First-principles data

When 9R-BaRuO3 (R-3m) is calculated with r²SCAN0, the spin moment of Ru is 1.13 μB.

We ran optB88-vdW on Mn3B4 (Immm) and found that its lattice constant a is 2.950 Å, its lattice constant b is 3.000 Å and its lattice constant c is 12.637 Å. Experimentally, it has a = 2.96, b = 3.032, c = 12.86 Å (diffraction, on the paper's own axes).

We ran r²SCAN0 on LiN3 (C2/m) and found that its lattice constant a is 5.512 Å, its lattice constant b is 3.292 Å, its lattice constant c is 4.808 Å and its cell angle β is 104.86 degrees. When LiN3 (C2/m) is measured, a = 5.627, b = 3.319, c = 4.979 Å (on the paper's own axes).

We ran PBEsol on In2Te3 (Imm2) and found that its computed least direct gap is 0.12 eV. In the lab, In2Te3 (F-43m) shows a smallest direct gap of 1.14 eV (298 K).

When La2O2Te (I4/mmm) is calculated with LDA, the computed least direct gap is 2.07 eV.

When ErPO4 (I41/amd) is calculated with r²SCANh (remark: 4f levels left out), the computed band gap is 7.9 eV.

We ran r²SCAN+D3 on triclinic Ag2Mo2O7 and found that its formation energy is -1.6 eV/atom.

We ran LAK on Zr5Ge3 (P63/mcm) and found that its formation energy is -0.8 eV/atom.